DFT results

Formula & Space group & System & Functional & Remark & Result & experiment \\
\hline
orthorhombic AsS (arsenic monosulfide) & P2$_1$2$_1$2$_1$ & substitutional P on the S site (site 1 of 2), 1/16 substitution & HISS & - & calculated largest E$_g$ near the Fermi energy 1.692 eV; calculated energy of the lowest unoccupied state relative to the highest occupied state 1.692 eV; M$_{tot}$ per cell 1 μB; maximum site-projected spin moment 0.462 μB & undoped AsS (realgar, P21/c): band gap 2.5 eV \\
orthorhombic Pb$_4$SeTe$_3$ & Pmmm & substitutional Ga on the Pb site (site 2 of 3), 1/16 substitution & mBEEF & - & calculated largest E$_g$ near the Fermi energy 0.222 eV; calculated energy of the lowest unoccupied state relative to the highest occupied state 0.000 eV & - \\
tetragonal potassium strontium tantalum oxide (K$_2$SrTa$_2$O$_7$) & I4/mmm & neutral O vacancy (site 1 of 3), cell size N$_{atoms}$ = 24 & DFT (PBEsol) & doubtful: the moment doesn't fit the electron count, so bands are partly filled on this k-mesh & calculated largest E$_g$ near the Fermi energy 2.413 eV; calculated energy of the lowest unoccupied state relative to the highest occupied state 0.000 eV & K2SrTa2O7 (I4/mmm): optical gap 3.8 eV (roughly, at an unstated temperature, by diffuse reflectance, on a powder) \\
K2AgBi & Cmcm & Sn substituting for Bi, 1 in 8 & HSE12 & doubtful & calculated largest E$_g$ near the Fermi energy 0.876 eV; calculated energy of the lowest unoccupied state relative to the highest occupied state 0.876 eV & - \\
monoclinic CaGeP$_2$O$_8$ & C2/c & - & DFT (PBEsol) & - & calculated largest E$_g$ near the Fermi energy 4.305 eV; calculated energy of the lowest unoccupied state relative to the highest occupied state 4.305 eV & - \\
orthorhombic francium gold chloride (Fr$_4$AuCl$_3$) & Cmmm & - & HLE17 & - & calculated largest E$_g$ near the Fermi energy 3.838 eV; calculated energy of the lowest unoccupied state relative to the highest occupied state 3.838 eV & - \\
YCuF6 & R-3 & - & HISS & doubtful: it relaxed to a cell whose proportions differ from the given one's by over 8% & calculated largest E$_g$ near the Fermi energy 5.196 eV; calculated energy of the lowest unoccupied state relative to the highest occupied state 5.023 eV; maximum site-projected spin moment 1.413 μB & - \\
InAsS3 & Pnma & Bi substituting for As, 1 in 8 & rVV10 & - & calculated largest E$_g$ near the Fermi energy 0.934 eV; calculated energy of the lowest unoccupied state relative to the highest occupied state 0.934 eV & - \\
beta-InSe & P63/mmc & Rh substituting for Se, 1 in 16 & DD-RSH-CAM & - & calculated largest E$_g$ near the Fermi energy 0.857 eV; calculated energy of the lowest unoccupied state relative to the highest occupied state 0.236 eV; M$_{tot}$ per cell 1 μB; maximum site-projected spin moment 0.189 μB & undoped InSe (P63/mmc): band gap 1.34 eV (12 K, photoluminescence) \\
orthorhombic magnesium zinc oxide (Mg$_3$Zn$_5$O$_8$) & Fmm2 & - & r2SCAN+D3(BJ)-ATM & - & calculated largest E$_g$ near the Fermi energy 1.956 eV; calculated energy of the lowest unoccupied state relative to the highest occupied state 1.956 eV & - \\
orthorhombic zinc vanadium oxide (Zn$_2$VO$_4$) & Imma & substitutional Cu on the Zn site (6-fold site), 1/8 substitution & HSE06 hybrid DFT & doubtful & calculated largest E$_g$ near the Fermi energy 2.505 eV; calculated energy of the lowest unoccupied state relative to the highest occupied state 2.505 eV; M$_{tot}$ per cell 3 μB; maximum site-projected spin moment 0.993 μB & - \\
AgC4NH3I & P-1 & Al substituting for C (site 3 of 4), 1 in 16 & DSH & doubtful & calculated largest E$_g$ near the Fermi energy 2.591 eV & undoped AgC4NH3I (P-1): optical gap 2.92 eV (powder, diffuse reflectance) \\
monoclinic Al$_6$N$_2$P$_3$As & Cm & - & HISS & - & calculated largest E$_g$ near the Fermi energy 1.821 eV; calculated energy of the lowest unoccupied state relative to the highest occupied state 1.821 eV & - \\
cubic K$_2$LaO$_6$I & Fm$\bar{3}$m & neutral I self-interstitial, cell size N$_{atoms}$ = 40 & r2SCAN+rVV10 & - & calculated largest E$_g$ near the Fermi energy 2.292 eV; calculated energy of the lowest unoccupied state relative to the highest occupied state 0.000 eV & - \\
stannite Cu2CdSnSe4 & I-42m & Ca substituting for Cu, 1 in 8 & r2SCAN meta-GGA & - & calculated largest E$_g$ near the Fermi energy 0.608 eV; calculated energy of the lowest unoccupied state relative to the highest occupied state 0.000 eV & undoped Cu2CdSnSe4 (stannite, I-42m): band gap 0.94 eV (300 K, direct, average or recommended value) \\
rhombohedral lithium strontium arsenide (Li$_4$SrAs$_2$) & R$\bar{3}$m & substitutional S on the As site, 1/14 substitution & HSE06 hybrid DFT & - & calculated largest E$_g$ near the Fermi energy 1.475 eV; calculated energy of the lowest unoccupied state relative to the highest occupied state 0.000 eV & - \\
trigonal Mg$_3$Zn$_5$S$_7$Se & P3m1 & neutral Zn vacancy (site 1 of 5), cell size N$_{atoms}$ = 48 & vdW-DF2 & doubtful: the moment doesn't fit the electron count, so bands are partly filled on this k-mesh & calculated largest E$_g$ near the Fermi energy 1.586 eV; calculated energy of the lowest unoccupied state relative to the highest occupied state 0.000 eV & - \\
orthorhombic MgGeN2 & Pna21 & - & HSE06 hybrid DFT & - & calculated largest E$_g$ near the Fermi energy 4.177 eV; calculated energy of the lowest unoccupied state relative to the highest occupied state 4.177 eV & MgGeN2 (Pna21): band gap 4.28 eV (film, optical transmittance) \\
monoclinic GeSi$_5$ & P2 & - & HISS & - & calculated largest E$_g$ near the Fermi energy 1.283 eV; calculated energy of the lowest unoccupied state relative to the highest occupied state 1.283 eV & - \\
monoclinic titanium gallium fluoride (TiGaF$_5$) & C2/c & - & GW (G₀W₀@r2SCAN) & - & calculated largest E$_g$ near the Fermi energy 4.798 eV; calculated energy of the lowest unoccupied state relative to the highest occupied state 4.798 eV & - \\
tetragonal Mg$_2$SnSiAs$_4$ & I$\bar{4}$ & substitutional Ga on the Mg site (site 2 of 2), 1/10 substitution & AM05 & - & calculated largest E$_g$ near the Fermi energy 0.941 eV; calculated energy of the lowest unoccupied state relative to the highest occupied state 0.000 eV & - \\
orthorhombic rubidium potassium carbide (RbKC$_2$) & Pnma & substitutional Ba on the Rb site, 1/8 substitution & r2SCAN meta-GGA & - & calculated largest E$_g$ near the Fermi energy 3.350 eV; calculated energy of the lowest unoccupied state relative to the highest occupied state 0.189 eV & - \\
Cs3IrF6 & C2/m & K substituting for Cs (6-fold site), 1 in 9 & HSE06 hybrid DFT & - & calculated largest E$_g$ near the Fermi energy 4.546 eV; calculated energy of the lowest unoccupied state relative to the highest occupied state 4.546 eV & - \\
tetragonal MnGa$_2$Se$_4$ (manganese gallium selenide) & I$\bar{4}$ & - & PBEsol+U & - & calculated largest E$_g$ near the Fermi energy 1.462 eV; calculated energy of the lowest unoccupied state relative to the highest occupied state 1.462 eV & band gap 2.67 eV (defective chalcopyrite, single crystal, 0 K, temperature-dependent optical absorption) \\